Computed values

Task: estimate the DFT-PBEsol result for TaNbMo2Co10Al2 [Imm2].
Answer: ΔHf -0.19 eV/atom

Task: estimate the DFT-r2SCAN result for Y6NiSiGe [P-6].
Answer: ΔHf -0.51 eV/atom

Q: What does BEEF-vdW give for PdPt5S12 [C2/m, No. 12] (remark: doubtful: it includes the strain energy of another functional's geometry)?
A: The ΔHf is -0.32 eV/atom.

Task: estimate the WC result for HfCs2Cl4Br2 [C2/m, No. 12] (remark: doubtful: it includes the strain energy of another functional's geometry).
Answer: ΔHf -1.98 eV/atom

Q: What does r2SCAN+rVV10+SOC give for AgRb5As2 [R-3m, No. 166]?
A: The ΔHf is -0.45 eV/atom.

Q: What does rev-vdW-DF2 give for a 2D form of ordered SnS0.5Se1.5 [Pmn21, No. 31] (1 layer thick)?
A: The ΔHf is -0.30 eV/atom.

Q: What does TM give for Ni7Ca3SiGe [R3m, No. 160]?
A: The ΔHf is -0.33 eV/atom.

Task: estimate the DFT (LDA) result for VZrHfS6 [Cm, No. 8] (remark: doubtful: it includes the strain energy of another functional's geometry).
Answer: ΔHf -1.51 eV/atom

Q: What does r2SCAN+SOC give for Sc5PtIn4 [P4/mmm]?
A: The ΔHf is -0.70 eV/atom.

Q: What does DFT-PBEsol give for Nb4Co6SiGe [P-6m2]?
A: The ΔHf is -0.46 eV/atom.

Task: estimate the DFT-PBEsol result for MgPb5TeSe3S2 [I4mm, No. 107].
Answer: ΔHf -0.57 eV/atom

Q: What does DFT-r2SCAN give for orthorhombic PtSi [Pnma]?
A: The ΔHf is -0.69 eV/atom.
Experiment gives it a formation enthalpy of -120 kJ/mol, or -0.62 eV/atom (298.15 K).

Q: What does mBEEF give for AlTa3Nb2 [R-3m, No. 166]?
A: The ΔHf is 0.01 eV/atom.

Task: estimate the DFT-PBEsol result for CdHg2S3 [Cc].
Answer: ΔHf -0.36 eV/atom

Q: What does DFT-r2SCAN give for Y3RhAgPdGa3 [P-6]?
A: The ΔHf is -0.78 eV/atom.

Task: estimate the OFR2 result for AlGa4Cu [I4/mcm, No. 140] (remark: doubtful: it includes the strain energy of another functional's geometry).
Answer: ΔHf -0.01 eV/atom

Task: estimate the DFT-r2SCAN result for Sr2Mg5Ag5 [Pmmm].
Answer: ΔHf -0.21 eV/atom

Task: estimate the r2SCAN+rVV10 result for AsS2 [P21, No. 4].
Answer: ΔHf -0.20 eV/atom

Task: estimate the MACE-MPA-0 (machine-learned potential) result for Hf3Zr4Sc5Co2Bi4 [Amm2].
Answer: ΔHf -0.33 eV/atom

Task: estimate the DFT-PBEsol result for CuIrBa2O6 [I4/m, No. 87].
Answer: ΔHf -1.66 eV/atom

Q: What does DFT-HSE06 give for MgCa5TeS5 [Cm, No. 8] (remark: doubtful: it includes the strain energy of another functional's geometry)?
A: The ΔHf is -2.04 eV/atom.

Task: estimate the DFT-PBEsol result for Li2ZnSi [F-43m].
Answer: ΔHf -0.28 eV/atom

Q: What does DFT-r2SCAN give for NiTaHf2 [P4/mmm, No. 123]?
A: The ΔHf is -0.16 eV/atom.

Task: estimate the vdW-DF-cx result for SnZrSe4 [Pmn21, No. 31] (remark: doubtful: it includes the strain energy of another functional's geometry).
Answer: ΔHf -0.79 eV/atom

Q: What does r2SCAN-L give for SnGeSi7C3 [Cm] (remark: doubtful: it includes the strain energy of another functional's geometry)?
A: The ΔHf is 0.39 eV/atom.

Q: What does WC give for ordered Hg0.2Zn0.8Se0.2Te0.8 [R3m, No. 160] (remark: doubtful: it includes the strain energy of another functional's geometry)?
A: The ΔHf is -0.26 eV/atom.

Task: estimate the DFT-r2SCAN result for ordered CsK0.5Rb0.5Te2Se [Cm, No. 8].
Answer: ΔHf -0.87 eV/atom

Task: estimate the PET-OMat-S (machine-learned potential) result for Al6Cu3LiNi2Y6 [P-6, No. 174].
Answer: ΔHf -0.47 eV/atom

Q: What does MACE-MPA-0 (machine-learned potential) give for Ag3Ti3Hf3HgMg2 [Cmm2, No. 35]?
A: The ΔHf is -0.10 eV/atom.

Q: What does DFT-PBEsol give for VMo [Fd-3m]?
A: The ΔHf is -0.11 eV/atom.

Task: estimate the DFT-PBEsol result for La3LuTe2SeS [Pm].
Answer: ΔHf -1.76 eV/atom

Q: What does DFT (LDA) give for AuCaSrO2Cl [P2/m, No. 10] (remark: doubtful: it includes the strain energy of another functional's geometry)?
A: The ΔHf is -2.36 eV/atom.